DFT results

Crystal	Space group	System	expt.	Theory	Remark	Result
Ta2WMoSi8	Cmm2	(010) surface, 8.0 Å film	-	DFT-PBE	-	surface energy 2.08 J/m2
(110)-oriented Al5Cu2Ni3 surface	P4/mmm	4.1 Å film	-	DFT-PBE	-	density of states within about 0.2 eV of the Fermi level 0.431 states/eV per atom
(010)-oriented Al3CoTaTi surface	Amm2	3.8 Å film	-	DFT-PBEsol	-	mean distance to the nearest neighbour 2.478 Å; distance between the film's outermost nuclei 2.696 Å; shortest distance between two atoms 2.304 Å
CdPbSeTe	R3m	-	-	DFT-PBE	-	lowest optical phonon at the zone centre (negative if imaginary) 42.64 cm⁻¹
(0001)-oriented β-N4Sn3 surface	-	6.9 Å film	-	PBEsol+D3	-	electron affinity 5.50 eV
ordered Ge0.5Si2.5N4	R-3m	C_N center (next to 4 Si), 1 in 16	-	DFT-PBEsol	doubtful	net spin moment of the cell 0.371 μB; largest spin moment on one atom 0.118 μB
B6Ta2V	R-3m	neutral B_i center, 36-atom cell, from the pure elements	-	DFT-PBEsol	doubtful: it includes the strain energy of another functional's geometry	formation energy 5.40 eV
(11-20)-oriented ordered Sc0.5Ga0.5N surface	P3m1	8.4 Å film	-	PET-OMat-S (machine-learned potential)	-	surface energy 1.31 J/m2
SiTi	Cmmm	-	SiTi (Pnma): formation enthalpy = -143 kJ/mol (mass spectrometry)	DFT (r2SCAN)	doubtful: it includes the strain energy of another functional's geometry	formation energy -0.53 eV/atom
BaGa2H2	P-3m1	-	a = 4.529, c = 4.899 Å (diffraction)	DFT (r2SCAN)	-	lattice constant a 4.514 Å; lattice constant c 4.957 Å
ordered Ga0.5Al0.5N	P3m1	-	-	SevenNet-0+D3(BJ) (machine-learned potential)	-	shear modulus (Hill average) 100.1 GPa; Young's modulus (Hill average) 256.4 GPa; elastic constant C11 345.4 GPa; elastic constant C12 150.8 GPa; elastic constant C13 106.4 GPa; elastic constant C33 338.2 GPa
(110)-oriented InSb surface	-	13.8 Å film	electron affinity = 4.59 eV (single crystal, (110) face, photoelectric threshold minus gap)	DFT (r2SCAN)	-	electron affinity 3.88 eV
ordered GaSe0.875S0.125	P1	neutral V_Ga center (site 1 of 8), 32-atom cell, from the pure elements	-	PET-OMat-S+D3(BJ) (machine-learned potential)	-	formation energy 2.15 eV
AsKMg3O3Zn	Amm2	-	-	DFT-PBE	-	volume 17.8 Å³/atom
(110)-oriented CsCl-type MgRh surface	Pm-3m	4.4 Å film	-	DFT (LDA)	-	density of states within about 0.2 eV of the Fermi level 1.615 states/eV per atom
(11-20)-oriented Cd2MgTe3 surface	P3m1	9.3 Å film	-	DFT-PBE	-	ionization energy 5.49 eV
GaHg	P213	-	-	DFT-PBEsol	-	density of states within about 0.2 eV of the Fermi level 0.443 states/eV per atom
SnPb2Si3Ge6	P31m	neutral Pb vacancy, 36-atom cell	-	r2SCAN+rVV10	doubtful	net spin moment of the cell 0.002 μB
(110)-oriented AlLuNiRe surface	F-43m	6.7 Å film	-	DFT-PBE	-	work function 3.82 eV
(001)-oriented K surface	Im-3m	7.8 Å film	-	DFT-PBEsol	doubtful: the k-mesh, or the interpolation on it, may be too coarse	density of states within about 0.2 eV of the Fermi level 0.945 states/eV per atom
(10-10)-oriented wurtzite MgTe surface	-	15.8 Å film	-	HSE06@PBE	-	ionization energy 6.34 eV
1T-HfS2	P-3m1	2D sheet, 5 layers	-	HSE06@PBE	-	ionization energy 6.76 eV
GeSi7Ta2W2	Cm	-	-	MACE-MPA-0 (machine-learned potential)	-	bulk modulus 238 GPa
CdMg2SSe5Zn3	P3m1	-	-	DFT-PBEsol	-	hole mass (harmonic mean over directions) 0.416 m_e